Calculated properties

With r2SCAN, we obtain for LiYPtPb [F-43m, no. 216] (fixed LiYPtSn cell) a computed bandgap energy of 0.62 eV. With PET-OMAD-S+D3(BJ) (machine-learned potential), we obtain for Al5AsSb4 [Imm2, no. 44] (remark: without LO-TO splitting) a highest optical phonon frequency at Γ of 347 cm-1. With PBEsol, we obtain for PtCu2Al3 [Cmmm] (remark: without LO-TO splitting) a highest optical phonon frequency at Γ of 344 cm-1. Calculations on Ti4SiC2S [P-6m2, no. 187] with PBEsol yield a volume of 12.4 Å³/atom. With HSE06, we obtain for AuIn2 [Fm-3m, no. 225] a lowest optical-branch frequency at the BZ center (negative for an imaginary mode) of 113.2 cm-1. With r2SCAN, we obtain for alpha-germanium telluride [R3m, no. 160] (at a pressure of 1.5 GPa) a volume of 26.8 Å³/atom. In the lab, GeTe (Fm-3m) at ambient pressure shows a volume of 27.27 Å³/atom (diffraction). Calculations on wurtzite cadmium selenide (-1% equibiaxial strain in (10-10)) with mBEEF yield a computed bandgap energy of 1.27 eV. As measured, unstrained CdSe (P63mc) has a band gap of 1.7 eV (300 K). With PBEsol, we obtain for YPdP [P63/mmc, no. 194] (+1% equibiaxial strain in (0001)) a lowest optical-branch frequency at the BZ center (negative for an imaginary mode) of 37.36 cm-1. Calculations on TaZrVN3 [P3, no. 143] with PBEsol yield a lowest optical-branch frequency at the BZ center (negative for an imaginary mode) of 151.5 cm-1, a phonon-limited in-plane resistivity ρ_ab at 300 K of 43.07 μΩ-cm, a phonon-limited electrical resistivity ρ_c at 300 K of 47.58 μΩ-cm, an EPC constant λ of 0.374 and an electronic mean free path ℓ at 300 K of 6.195 nm. Calculations on Ni7PdSi4 [I-42m, no. 121] with PBEsol yield a formation energy from the elements of -0.45 eV/atom. With HSE06, we obtain for BiSO [I4/mmm, no. 139] a formation energy from the elements of -0.73 eV/atom. With AM05, we obtain for H8PNF2 [F-43m, no. 216] (remark: doubtful: it includes the strain energy of another functional's geometry) a formation energy referenced to the P-43m phases of H4NF and H4PF of 25.09 meV/atom. With PBEsol, we obtain for La5Al [Cmmm, no. 65] (remark: without LO-TO splitting) a highest optical phonon frequency at Γ of 173 cm-1. With HSE06, we obtain for Sc3GaAlN5 [I4mm, no. 107] a volume of 10.4 Å³/atom. With PBE0, we obtain for spinel cadmium indate [Fd-3m, no. 227] (-1% [001] uniaxial strain) a volume of 13.8 Å³/atom. As measured, unstrained CdIn2O4 (Fd-3m) has a volume of 13.75 Å³/atom (diffraction). With r2SCAN, we obtain for PtSn2 [Pnnm, no. 58] a calculated density of 10.28 g/cm³, a mean nearest-neighbour distance of 2.691 Å, a unit cell dimension a of 6.147 Å, a unit-cell edge length b of 6.512 Å, a c-axis length of 3.491 Å and an avg. NN distance at the Sn site (6 neighbors) of 3.002 Å.